Computed values

Task: estimate the r2SCAN meta-GGA result for AgLaSrSTe$_2$ in Cmcm.
Answer: calculated E$_g$^dir 1.698 eV

Q: What does HSE06+D3(BJ) give for Sb4Se4TeS in C2/m?
A: The calculated energy gap is 0.32 eV.

Q: What does r2SCAN meta-GGA give for AlB2 in P-3m1?
A: The unit-cell edge length a is 2.992 angstrom and the c-axis lattice parameter is 3.266 angstrom.

Task: estimate the HSE06 hybrid DFT result for Zr$_6$ScHfSb$_4$P$_4$ in Cm.
Answer: D(E) averaged from about 0.4 eV below to about 0.4 eV above E$_F$ 0.304 states/eV per atom

Task: estimate the HSE06 hybrid DFT result for the (010) surface of Ga3NPSb in Cm (5.6 Å film).
Answer: CBM depth below vacuum 4.28 eV

Q: What does r2SCAN meta-GGA give for a neutral Se vacancy (site 1 of 2) in SnSSe in R3m (24-atom cell)?
A: The mean radial displacement of the defect's first coordination shell (positive outward) is 0.052 angstrom and the largest displacement magnitude among host-lattice atoms is 0.519 angstrom.

Q: What does optB88-vdW give for Al$_2$Ti in I4$_1$/amd?
A: The D(E) averaged from about 0.4 eV below to about 0.4 eV above E$_F$ is 0.458 states/eV per atom.

Task: estimate the N12 result for Zr6SnGeSi2 in Amm2.
Answer: V/N 19.3 Å^3/atom

Task: estimate the HSE06 hybrid DFT result for perovskite CuSeO3 in Pnma.
Answer: calculated HOMO-LUMO gap 3.123 eV and highest spin magnetic moment among all atomic sites 0.748 μB
Experiment gives CuSeO3 (monoclinic, P21/c) an ordered moment of 0.46 μB (for Cu, 1.5 K, neutron diffraction).

Q: What does PET-MAD-S 1.6 (machine-learned potential) give for an In atom occupying an Ir lattice site (In$_{\mathrm{Ir}}$) in Al$_4$Ni$_2$IrRu in R-3m (1 in every 4 substituted)?
A: The substitution energy E$_{sub}$ is 3.64 eV.

Q: What does r²SCANh give for a neutral S monovacancy (V$_{\mathrm{S}}$) (next to 1 Hg and 3 Zn) in ZnHg$_2$STe$_2$ in Cm (simulation box of 36 atoms)?
A: The calculated widest band gap in the vicinity of the Fermi level is 0.575 eV and the calculated HOMO-LUMO gap is 0.575 eV.

Task: estimate the rVV10 result for a Si atom occupying an O lattice site (Si$_{\mathrm{O}}$) in AgNCO in Cmcm (1 in every 8 substituted).
Answer: net spin magnetisation per cell 2 μB and highest spin magnetic moment among all atomic sites 0.160 μB

Q: What does vdW-DF2 give for a neutral Pt-on-Mg antisite (10-fold site) in Mg4YPt5 in P4/mmm (40-atom cell, from the pure elements) (remark: doubtful: it includes the strain energy of another functional's geometry)?
A: The energy of formation is 1.66 eV.

Task: estimate the DFT (PBEsol) result for the (110) surface of FeCoAl2 in Fm-3m (6.0 Å film).
Answer: vacuum work function 4.85 eV

Q: What does DFT (PBEsol) give for Mg substituting for Ag in Ag2CdGeSe2Te2 in C2 (1 in 8)?
A: The calculated HOMO-LUMO gap is 0.000 eV.

Q: What does DFT (PBEsol) give for PdCu$_2$Pt$_3$Rh$_3$Ti$_3$ in P-1?
A: The D(E) averaged from about 0.4 eV below to about 0.4 eV above E$_F$ is 0.373 states/eV per atom, the polycrystalline shear modulus in the Voigt-Reuss-Hill approximation is 114.5 GPa, the VRH-averaged elastic modulus E is 295.8 GPa, the highest Γ-point phonon frequency of the simulation cell is 256.4 cm⁻¹, the ΔE$_{mix}$ vs. Pmmm TiRhPtPd and Pmmm TiRhPtCu is -3.653 meV atom⁻¹ and the ν$_{VRH}$ is 0.292.

Q: What does HSE06 hybrid DFT give for the (0 0 1) surface of TiWO$_4$ in P2$_1$ (d$_{slab}$ = 5.1 Å)?
A: The E$_{vac}$ − E$_{VBM}$ is 6.88 eV.

Q: What does r²SCAN+D3(BJ) give for a neutral H interstitial in ZnO in P3m1 (30-atom cell)?
A: The calculated widest band gap in the vicinity of the Fermi level is 0.937 eV and the calculated HOMO-LUMO gap is 0.000 eV.
In experiments on undoped ZnO (phase not stated), the band gap is 3.4 eV (Zn-excess phosphor).

Q: What does DFT (PBEsol) give for TlHClBr in Cm?
A: The B$_0$ is 11 GPa.

Q: What does DFT (PBEsol) give for the (1 1 1) surface of WNb in Fd-3m (d$_{slab}$ = 11.1 Å)?
A: The D(E) averaged from about 0.2 eV below to about 0.2 eV above E$_F$ is 0.878 states/eV per atom.

Q: What does r²SCAN+D3(BJ)-ATM give for the (0 1 0) surface of CdCu$_2$SiS$_3$Se in Cm (d$_{slab}$ = 11.6 Å)?
A: The γ$_{surf}$ is 0.75 J/m2.

Q: What does TASK give for the (0 1 0) surface of P$_4$N$_6$O in Pnnm (d$_{slab}$ = 10.3 Å)?
A: The E$_{vac}$ − E$_{VBM}$ is 6.80 eV.

Q: What does DFT (PBEsol) give for TlLi$_2$AsI$_6$ in R-3?
A: The ΔH$_f$ is -0.86 eV/atom.

Q: What does TM give for the (0 1 0) surface of AgTeI in C2/m (d$_{slab}$ = 10.5 Å) (remark: doubtful: it includes the strain energy of another functional's geometry)?
A: The γ$_{surf}$ is 0.40 J/m2.

Task: estimate the r²SCAN+rVV10 result for the (1 0 0) surface of NiIrBaAs$_2$ in I-4m2 (d$_{slab}$ = 4.0 Å).
Answer: D(E) averaged from about 0.2 eV below to about 0.2 eV above E$_F$ 0.780 states/eV per atom

Task: estimate the SevenNet-0 (machine-learned potential) result for InPd$_3$Hf$_2$ in P-3m1.
Answer: elastic stiffness c11 181.0 GPa, elastic stiffness c12 131.3 GPa, elastic stiffness c13 108.7 GPa, elastic stiffness c33 170.8 GPa and elastic stiffness c44 6.76 GPa

Task: estimate the DFT-LDA result for Se substituting for P in U2PN2 in P-3m1 (1 in 6) (remark: doubtful: it includes the strain energy of another functional's geometry).
Answer: substitution energy E$_{sub}$ -0.49 eV

Task: estimate the CHGNet 0.3.0 (machine-learned potential) result for the (0 0 1) surface of Pd$_2$MgAs in Cmcm (d$_{slab}$ = 7.2 Å).
Answer: γ$_{surf}$ 0.62 J/m2

Task: estimate the HSE06 hybrid DFT result for a neutral N monovacancy (V$_{\mathrm{N}}$) (site 8 of 8) in ZnN$_6$ in C2 (simulation box of 42 atoms).
Answer: calculated widest band gap in the vicinity of the Fermi level 2.450 eV, calculated HOMO-LUMO gap 2.450 eV, net spin magnetisation per cell 1 μB and highest spin magnetic moment among all atomic sites 0.203 μB

Task: estimate the HSEsol result for the (010) surface of Cs2Tl3Cl5 in C2/m (6.8 Å film).
Answer: CBM depth below vacuum 1.59 eV

Q: What does r²SCAN+D4 give for a neutral As monovacancy (V$_{\mathrm{As}}$) (next to 3 Al and 1 Ga) in ordered Ga$_{0.25}$Al$_{0.75}$As$_{0.75}$Sb$_{0.25}$ in P3m1 (32-atom simulation cell, with respect to the elemental phases)?
A: The energy of formation is 4.25 eV.

Task: estimate the r2SCAN meta-GGA result for Rh$_9$Nb$_2$Sc in P4/mmm.
Answer: unit-cell edge length a 3.878 angstrom and c-axis lattice parameter 11.63 angstrom